Computed values

At the r²SCAN level, Ir4CuB3 in Pmmm shows a heat of formation of -0.22 eV/atom.
At the r²SCAN level, tetragonal Y5AuTe4 in I4/m, no. 87 shows a G of 34 GPa and a Young modulus of 86 GPa.
According to HSE06, orthorhombic LiSi2N3 in Cmc21, no. 36 has a calculated E_gap of 6.51 eV. In experiments on it, the optical gap is 6.4 eV (the energy of exciton creation, at an unstated temperature, by diffuse reflectance).
According to HSE06, hexagonal K2Ca2Si2O7 in P63/mmc, no. 194 has a calculated Eg^dir of 4.42 eV.
At the HSE06 level, double perovskite Sr2AlTaO6 in Fm-3m, no. 225 shows a calculated E_gap of 5.28 eV.
At the optB86b-vdW level, triclinic In2SiS3 in P-1, no. 2 shows a magnetic moment of 0.00 μB per atom.
According to r2SCAN, against HSE06's band edges, a Cr-on-Al substitution (CrAl) in orthorhombic Al2Mo3O12 has a position of the defect's donor level below E_CBM of 3.82 eV and an acceptor level above the VBM of 4.87 eV.
According to r²SCAN, the (11-28) surface of Sr3SbBO3 in P63/mmc has an ionization energy of 3.24 eV.
According to the study of a defect in HSE06 (with r2SCAN+rVV10's lattice and size correction), a Ru-on-Bi substitution (RuBi) in monoclinic SrBi2O4 in C2/m, no. 12 has a donor ionisation energy EC − ED calculated with HSE06 of 1.92 eV, an acceptor transition level of the defect above the valence band maximum (HSE06) of 2.81 eV and a deepest defect energy level above the VBM or below the CBM, whichever is closer (DFT-HSE06) of 1.86 eV.
According to r2SCAN+rVV10, the (110) surface of HgCdSe2 in I-42d has a semilocal ionization energy of 5.72 eV and a semi-local DFT electron affinity (EA) of 5.56 eV.
At the r²SCAN level, TiMo7 in P4/mmm shows a bulk modulus B of 252 GPa.
According to r2SCAN+rVV10, rhombohedral Cu2TcCl6 in R-3, no. 148 has a magnetic moment of 0.00 μB per atom.
At the r²SCAN level, the (101) surface of WNi4 in I4/m (no spin) shows a specific surface energy of 3.10 J/m^2.
At the r²SCAN level, tetragonal TmIn2Sn in P4/mmm, no. 123 shows a G of 21 GPa and a Young modulus of 58 GPa.
According to r²SCAN, orthorhombic NaSrFe4As4 in Cmmm, no. 65 has a ρ of 5.36 g/cm3, an energy above the lowest-energy combination of other phases of 3 meV per atom, an atomisation energy per atom of 3.77 eV/atom and an electronic density of states at the Fermi level N(EF) of 0.45 per eV per atom.
According to r²SCAN, cubic ZrCo7Pd24 in Pm-3m, no. 221 has a volume per atom of 14.5 Å^3/atom.
At the r²SCAN level, tetragonal SmNi2P2 in I4/mmm, no. 139 (remark: 4f moments left out) shows a magnetic moment of 0.00 μB per atom.
At the the study of a defect (r2SCAN+rVV10, against HSE06's band edges, with one trapped carrier's self-interaction removed) level, a Sb-on-Te substitution (SbTe) in trigonal Mg4CdTe5 in P3m1, no. 156 shows a formation energy of the defect with the Fermi level at mid-gap, under growth conditions that favour it of 0.78 eV.
At the r²SCAN level, a neutral La monovacancy (VLa) in orthorhombic LaRhZn in Pnma, no. 62 shows a total magnetic moment change ΔM upon vacancy formation of 0.00 Bohr magnetons.
According to r2SCAN+rVV10, trigonal Y2OBr2 in P-3m1, no. 164 has a bulk modulus B of 43 GPa.
At the the study of adsorption in HSE06 (starting from r2SCAN's structures) level, the (10-10) face of hexagonal LuAl3C3 in P63/mmc, no. 194 (remark: at this coverage) shows a ΔE_H* (HSE06) of -0.38 eV.
According to r²SCAN, Nb24Al8BC16F in P-6m2 (no spin) has a heat of formation of -0.60 eV/atom.
At the r²SCAN level, Li2Mg4Zn3 in P-3m1 shows an average vacancy-set energy of 0.08 eV.
At the r²SCAN level, the (010) face of monoclinic Cu2GaTe3 in Cc, no. 9 shows an electron work function of 5.29 eV.